Computed values

BaSr3O4 [#221], -2% biaxial strain in the (001) plane
functional: SevenNet-0 (machine-learned potential)
remark: without LO-TO splitting
highest zone-center phonon: 306 cm-1

Na2YSbTe4 [#10]
functional: r2SCAN
static dielectric constant: 36.6

MnRuPdAl [#216]
functional: PET-OMat-S (machine-learned potential)
remark: not the ground state
formation energy: -0.45 eV/atom

RbLiZnS2 [C2/c], +4.5% biaxial strain in the (100) plane
functional: HSE06
computed band gap: 3.50 eV

WO2Cl2 (tungsten dioxydichloride) [#26]
functional: LDA
lowest optical phonon at the zone centre (negative if imaginary): -31.57 cm⁻¹

C3Si5Ge8 [#160]
functional: r2SCAN+rVV10
density of states within about 0.4 eV of the Fermi level: 0.067 states/eV per atom

SrMgCu2As2 [#164]
functional: r2SCAN
shear modulus (Hill average): 37.33 GPa
Young's modulus (Hill average): 95.28 GPa
elastic constant C11: 173.4 GPa
elastic constant C12: 53.90 GPa
elastic constant C13: 35.78 GPa
elastic constant C33: 85.47 GPa

RuPt [#187]
functional: r2SCAN
resistivity from phonons at 300 K (in the basal plane): 23.70 μΩ cm
resistivity from phonons at 300 K (along c): 21.30 μΩ cm
electron-phonon coupling constant λ: 0.776
electrons' mean free path at 300 K: 2.720 nm

TiSiC2 [#115], -2% uniaxial strain along [001]
functional: GW (G0W0@PBEsol)
computed smallest direct gap: 0.859 eV

Mg2Sc2Cu3Zn [P-4m2]
functional: HSE06
volume: 16.8 Å³/atom

Na2CdThTe4 [#10]
functional: MS0
remark: doubtful: it includes the strain energy of another functional's geometry
formation energy: -0.93 eV/atom

Pd2PtAl [#123]
functional: PET-OMAD-S (machine-learned potential)
volume: 14.3 Å³/atom

WC-type HfS [P-6m2], +2.4% biaxial strain in the (11-20) plane
functional: r2SCAN
volume: 17.6 Å³/atom

AuIn2 [#15]
functional: HSE03
volume: 22.4 Å³/atom
lab value: AuIn2 (Fm-3m): volume 22.91 Å³/atom (diffraction)

HfRu2TiO8 [#35]
functional: PBEsol
elastic Debye temperature: 561.0 K

BaCaO2 [#194]
functional: AM05
computed smallest direct gap: 3.099 eV

Al5As3Sb2 [#160]
functional: HSE06
computed band gap: 1.36 eV

Nb3W2Mo [#10]
functional: PET-OMat-S (machine-learned potential)
volume: 17.1 Å³/atom

CsCl-type CoGa, +2% biaxial strain in the (111) plane
functional: PBEsol
remark: without LO-TO splitting
highest zone-center phonon: 256 cm-1

AuMnO2 [#12]
functional: PBEsol
remark: not the ground state; without LO-TO splitting
highest zone-center phonon: 604 cm-1

Sr2ScO3Cl [#129], -1.5% uniaxial strain along [110]
functional: HSE06+BSE
refractive index at 589 nm with excitons: 2.023

CdYAl4 [#71]
functional: rVV10
density of states within about 0.2 eV of the Fermi level: 0.328 states/eV per atom

BaZrAs2O8 [#147]
functional: PBEsol
shear modulus (Hill average): 25.48 GPa
Young's modulus (Hill average): 58.92 GPa
elastic constant C11: 54.11 GPa
elastic constant C12: -3.46 GPa
elastic constant C13: 28.57 GPa

Sr3La2O5Te [#123]
functional: HSE06
computed band gap: 1.55 eV

Ba3CaTe4 [#65], +1% biaxial strain in the (001) plane
functional: r2SCAN0
computed smallest direct gap: 3.186 eV

CaS2 (calcium disulfide) [#140]
functional: PET-OMAD-S (machine-learned potential)
remark: without LO-TO splitting
highest zone-center phonon: 474 cm-1

IrRhSn4 [#123]
functional: PBEsol
resistivity at 300 K: 16.5 μΩ cm

CaLaZn2As2 [#164]
functional: r2SCAN
density: 5.663 g/cm³
mean distance to the nearest neighbour: 2.684 Å
lattice constant a: 4.152 Å
lattice constant c: 9.025 Å
mean distance from the Zn site to its 3 nearest neighbours: 2.492 Å

Pb4STe3 [#160]
functional: PBEsol
computed smallest direct gap: 0.877 eV

In3AlSb4 [Pm]
functional: RS-DDH
computed band gap: 0.45 eV

CsTl2BiF6 [R3]
functional: HSE06
formation energy: -2.26 eV/atom

TiIrRhPt [Pmmm]
functional: r2SCAN
remark: without LO-TO splitting
highest zone-center phonon: 222 cm-1